{"formula": "Cu6Zn2Ge", "sg": "No. 2", "xc": "isotropic Eliashberg theory in r²SCAN", "r2SCAN superconducting transition temperature from isotropic Eliashberg theory [K]": 0.0}
{"formula": "Ta8Ir", "sg": "R-3", "case": "(10-10) surface", "xc": "r²SCAN+rVV10", "workfunction [eV]": 4.84}
{"formula": "BaMgO2", "sg": "No. 152", "xc": "an optimally tuned hybrid (PBE-based, with a spin-orbit correction)", "calculated difference between the minimum direct gap and the fundamental gap with the optimally tuned hybrid functional [eV]": 0.11}
{"formula": "Zr3Ni3Sb4", "sg": "No. 220", "xc": "r²SCAN+rVV10", "average volume per atom [A^3/atom]": 18.6, "expt.": "volume = 18.60 Å³/atom (295 K, diffraction)"}
{"formula": "wadsleyite (Mg2SiO4)", "case": "(013) face", "xc": "r2SCAN meta-GGA", "remark": "may be polar", "surface energy [J m⁻²]": 1.82}
{"formula": "SrCuP", "sg": "No. 194", "xc": "G₀W₀@r²SCAN", "G0W0 quasiparticle lifetime of electrons 2 eV above the Fermi level [fs]": 10.7, "mean free path for inelastic scattering of 2 eV electrons at the G0W0 level [nm]": 5.5, "mean free path for inelastic scattering of 5 eV electrons at the G0W0 level [nm]": 1.9, "G0W0 quasiparticle lifetime of holes 2 eV below the Fermi level [fs]": 10.8, "inelastic mean free path (IMFP) of 2 eV holes from G₀W₀ [nm]": 3.5}
{"formula": "AgBr2", "sg": "No. 2", "xc": "r²SCAN+rVV10", "density [g cm⁻³]": 5.46, "energy relative to competing phases [meV/atom]": 27, "atomization energy per atom [eV per atom]": 2.33}
{"formula": "Ca2Al2Sn2O9", "sg": "No. 60", "xc": "r2SCAN meta-GGA", "density [g cm⁻³]": 4.64, "energy relative to competing phases [meV/atom]": -18, "atomization energy per atom [eV per atom]": 5.68}